Calculated properties

Mg2Zn2S3Se in P1, Cm order with 50% unlike pairs
functional: r²SCAN
volume: 21.9 Å³ per atom

BrCl$_2$CsPb perovskite in P4/mmm, No. 123
functional: GGA-PBEsol
calculated band gap: 1.53 eV
measured: BrCl2CsPb (alloy, Pnma): band gap 2.88 eV

MoReSe4, sheet, on the lattice of MoReS4
functional: GGA-PBE
density of states within about 0.2 eV of the Fermi level: 0.371 states/eV per atom

Al$_2$As$_2$In$_3$Sb$_3$ in Imm2, No. 44, uniaxial strain ∥ [001]: -1%
functional: GGA-PBE
calculated band gap: 0.00 eV

AsGaInN in Pmm2, No. 25, under biaxial strain of -2% in the (100) plane
functional: PET-OMat-S (machine-learned potential)
volume: 19.2 Å³ per atom

ordered Sn$_{0.5}$Si$_{0.5}$O$_2$ in Cmmm, No. 65
functional: GGA-PBE
density: 5.711 g/cm³
mean distance to the nearest neighbour: 1.858 Å
lattice constant a: 6.331 Å
lattice constant b: 6.502 Å
lattice constant c: 2.978 Å
mean distance from the Si site to its 6 nearest neighbours: 1.850 Å

AlCuNiRh in P4mm, No. 99
functional: GGA-PBE
density of states within about 0.2 eV of the Fermi level: 0.721 states/eV per atom

NbS$_4$W in R3m, No. 160, at 1.5 GPa
functional: PBE+D3(BJ)
lattice constant a: 3.213 Å
lattice constant c: 34.84 Å
density: 6.476 g/cm³
mean distance to the nearest neighbour: 2.428 Å
mean distance from the W site to its 6 nearest neighbours: 2.414 Å

CsCl-type YZn, under biaxial strain of -1% in the (111) plane
functional: GGA-PBEsol
lowest optical phonon at the zone centre (negative if imaginary): 141.7 cm⁻¹

BaPbSn2O6 in P42/mcm
functional: SevenNet-0 (machine-learned potential)
formation energy: -1.82 eV per atom

AsClTi in P3m1, No. 156
functional: TASK
mean electron effective mass: 2.34 electron masses

AlAsIn$_2$Sb$_2$ in P3m1, No. 156, under biaxial strain of -1.2% in the (0001) plane
functional: GGA-PBEsol
strain normal to the (0001) plane: 0.737 %

CMgO$_3$ in Pnma, No. 62
functional: GGA-PBE
volume: 9.9 Å³ per atom
measured: CMgO3 (R-3c): volume 9.32 Å³/atom (diffraction)

monoclinic HfO2 in P21/c, +1.2% biaxial strain in the (001) plane
functional: GGA-PBEsol
mean in-plane stress, positive in tension: 5.118 GPa

AlO$_3$Y in R3m, No. 160
functional: GGA-PBE
formation energy: -3.16 eV per atom
measured: AlO3Y (perovskite, Pnma): formation enthalpy -1813.4 kJ/mol, or -3.7589 eV/atom (298 K)

Zn2SSe in P-4m2
functional: PET-OMat-S (machine-learned potential)
formation energy: -0.76 eV per atom

R8 Ge, +2.4% (0001) biaxial strain, out-of-plane dimension fixed
functional: GGA-PBE
mean distance to the nearest neighbour: 2.536 Å
shortest distance from Ge to its first shell of neighbours: 2.521 Å
longest distance from Ge to its first shell of neighbours: 2.581 Å

GaIn$_{10}$Sn in C2, No. 5, under biaxial strain of -1.2% in the (001) plane
functional: GGA-PBE
longest distance from Ga to its first shell of neighbours: 3.408 Å
strain normal to the (001) plane: 1.426 %

Si7Ge in P-43m
functional: HSE06@PBE
calculated band gap: 0.95 eV

LaFeO3 in R3m
functional: r²SCAN
remark: doubtful
hole mass (harmonic mean over directions): 0.695 m_e

Fe6ZnSi in P2/m, +1.6% uniaxial strain along [100], other dimensions held
functional: GGA-PBE
calculated band gap: 0.00 eV

Mg$_3$O$_7$Zn$_4$ in R3m, No. 160, under biaxial strain of +1% in the (11$\bar{2}$0) plane
functional: GGA-PBE
hole mass (harmonic mean over directions): 0.745 m_e
energy relative to the unstrained cell: 1.538 meV/atom
mean in-plane stress, positive in tension: 2.163 GPa

ordered Mg$_{0.5}$Hg$_{0.5}$Se in Pm, No. 6
functional: HSE06@PBE
calculated band gap: 1.34 eV

O$_2$Ti in P3$_2$21, No. 154, under biaxial strain of +2.4% in the (11$\bar{2}$0) plane
functional: GGA-PBEsol
energy relative to the unstrained cell: 5.970 meV/atom
mean in-plane stress, positive in tension: 2.191 GPa